- Pr2Co2Si2I [No. 139]: r2SCAN meta-GGA mean atomic volume 22.2 Å^3/atom
- PrBS3 [No. 33]: r2SCAN meta-GGA mean atomic volume 20.8 Å^3/atom; vs experiment: volume = 20.19 Å³/atom (298 K, diffraction)
- PbBi2O6 [No. 162]: r²SCAN+rVV10 mean atomic volume 15.8 Å^3/atom
- ThCl4 [I41/amd]: r²SCAN+rVV10 mean atomic volume 27.0 Å^3/atom; vs experiment: volume = 26.98 Å³/atom (diffraction)
- calcium pyroantimonate [No. 227]: r2SCAN meta-GGA mean atomic volume 12.6 Å^3/atom; vs experiment: volume = 12.27 Å³/atom (diffraction)
- Li2PtAl [No. 216]: DFT (PBE) mean atomic volume 13.8 Å^3/atom; vs experiment: volume = 13.47 Å³/atom (diffraction)
- half-Heusler ZrRhSb: r²SCAN+rVV10 mean atomic volume 20.6 Å^3/atom
- AgScSn2S6 [No. 12]: DFT (PBEsol) mean atomic volume 22.1 Å^3/atom
- K4Au7Ge2 [No. 166]: DFT (PBE) mean atomic volume 27.5 Å^3/atom; vs experiment: volume = 25.47 Å³/atom (diffraction)
- cesium tin iodide [No. 63]: r²SCAN+rVV10 mean atomic volume 43.6 Å^3/atom; vs experiment: CsSnI3 (Pnma): volume = 43.59 Å³/atom (300 K, diffraction)
- Pt7Ag [No. 225]: DFT (PBE) mean atomic volume 15.8 Å^3/atom
- LaPt3S4 [No. 47]: r²SCAN+rVV10 mean atomic volume 19.2 Å^3/atom
- SrSnAs2 [No. 140]: r²SCAN+rVV10 mean atomic volume 25.9 Å^3/atom
- TlSbO2 [No. 13]: r²SCAN+rVV10 mean atomic volume 19.6 Å^3/atom
- Ag2BeCl4 [No. 148]: r2SCAN meta-GGA mean atomic volume 26.0 Å^3/atom
- filled skutterudite PrFe4P12: r2SCAN meta-GGA mean atomic volume 13.9 Å^3/atom; vs experiment: volume = 14.03 Å³/atom (diffraction)
- GdSCl [No. 59]: r²SCAN+rVV10 mean atomic volume 27.0 Å^3/atom
- TlAlSe2 [No. 119]: HSE06+D3 mean atomic volume 24.9 Å^3/atom
- LuTaO4 [I41/a]: r2SCAN meta-GGA mean atomic volume 11.8 Å^3/atom; vs experiment: LuTaO4 (P2/c): volume = 11.92 Å³/atom (diffraction)
- Li6CaThN4 [No. 10]: r2SCAN meta-GGA mean atomic volume 10.6 Å^3/atom
- LiYTe2 [P3m1]: r²SCAN+rVV10 mean atomic volume 31.2 Å^3/atom
- Sn2GeS6 [No. 162]: r²SCAN+rVV10 mean atomic volume 22.1 Å^3/atom
- AlRh2V3O12 [No. 12]: r2SCAN meta-GGA mean atomic volume 11.6 Å^3/atom
- LaCo2B2C [No. 139]: r2SCAN meta-GGA mean atomic volume 11.7 Å^3/atom